According to r²SCAN+U, a tetragonal nickel(II) niobate(210) slab (No. 136) has a surface energy of 1.23 J/m².

At the r²SCAN+rVV10 level, orthorhombic Re4Si2Y (No. 65) shows a shear modulus of 109 GPa and a Young's modulus of 276 GPa.

According to r²SCAN, Mg2NiZn (Fm-3m) has a density of 4.72 g/cm³, an energy above competing phases of 106 meV/atom, a cohesive energy of 2.47 eV/atom and a states at Fermi level of 0.36 per eV per atom.

According to HSE06, hexagonal scandium oxide fluoride (No. 187) has a calculated band gap of 5.62 eV.

According to r²SCAN+U, tetragonal GaO6SbTi (No. 102) has a volume of 10.7 Å³ per atom.

At the r²SCAN level, orthorhombic Ba2Ga3Zn5 (No. 38) shows a density of 6.15 g/cm³, an energy above competing phases of 34 meV/atom, a cohesive energy of 2.34 eV/atom and a states at Fermi level of 0.38 per eV per atom.

According to r²SCAN+rVV10, MgHg2CdSe4 (I-42m) has a density of 6.32 g/cm³, an energy above competing phases of 28 meV/atom and a cohesive energy of 2.58 eV/atom.

At the Boltzmann equation in PET-MAD, on a structure that the potential relaxed and DFT didn't level, tetragonal Be4Te5Zn (No. 119) (temperature: 300) shows a share of the lattice thermal conductivity that is tunnelling between modes at 300 K by the Boltzmann equation in a learned potential of 0.48 %, a share of the heat-carrying phonons' scattering that is by four-phonon collisions at 300 K by the Boltzmann equation in a learned potential of 9.2 %, a free path beyond which half of the heat is carried at 300 K by the Boltzmann equation in a learned potential of 135.4 nm, a lattice thermal conductivity along a at 300 K by the Boltzmann equation in a learned potential of 32.34 W/(m K), a lattice thermal conductivity along b at 300 K by the Boltzmann equation in a learned potential of 32.34 W/(m K) and a lattice thermal conductivity along c at 300 K by the Boltzmann equation in a learned potential of 18.04 W/(m K).

At the r²SCAN+rVV10 level, an ottemannite ditin trisulfide(001) slab shows an ionization potential of 5.46 eV. When Sn2S3 (Pnma) is measured, the ionisation energy is 4.66 eV (single crystal, XPS valence band edge and secondary electron cutoff).

At the r²SCAN+rVV10 level, a monoclinic ordered Cs2Si2Te1.5Se3.5(010) slab (No. 9) shows a surface energy of 0.18 J/m².

At the HSE06 level, delafossite AlAuO2 (No. 166) shows a calculated least direct gap of 2.67 eV and a calculated band gap with spin-orbit coupling of 1.68 eV.

At the Boltzmann equation in the hybrid HSE06 level, monoclinic gadolinium disilicate (No. 12) (temperature: 300) shows a mean width of the phonons, as a share of their frequency, at 300 K by the Boltzmann equation in HSE06 of 1.89 % and a share of the lattice thermal conductivity that is tunnelling between modes at 300 K by the Boltzmann equation in HSE06 of 3.46 %.